* GaSc<sub>3</sub>O [Pm-3m]: r²SCAN+rVV10 magnetic moment 0.0 μB per atom
* TlLa<sub>3</sub>O [Pm-3m]: r²SCAN+rVV10 formation energy -1.6 eV per atom
* AlYCl [P-3m1]: r²SCAN+rVV10 magnetic moment 0.0 μB per atom
* AuBa<sub>2</sub>O<sub>2</sub>I [R-3m]: r²SCAN+rVV10 volume 28 Å³ per atom
* CdIr<sub>2</sub>Ca<sub>2</sub> [Immm]: r2SCAN formation energy -0.4 eV per atom
* sodium lutetium sulfide (NaLuS<sub>2</sub>) [R-3m]: HSE06 volume 22 Å³ per atom; vs measured: volume = 21.49 Å³/atom (293 K, diffraction)
* Zn<sub>16</sub>PoS<sub>15</sub> [I-43m]: r2SCAN formation energy -0.9 eV per atom
* GeSi31 [I-43m]: r2SCAN volume 20 Å³ per atom
* Mg<sub>2</sub>ThSi<sub>2</sub>(110) surface [P4/mmm]: r2SCAN surface energy 1.2 J/m²
* Sn<sub>3</sub>Li(105) surface [I4/mmm]: r²SCAN+rVV10 work function 4.0 eV
* AuScGe [P6<sub>3</sub>mc]: r2SCAN volume 19 Å³ per atom; vs measured: volume = 18.34 Å³/atom (diffraction)
* Sc2Au3 [I4/mmm]: r2SCAN formation energy -0.9 eV per atom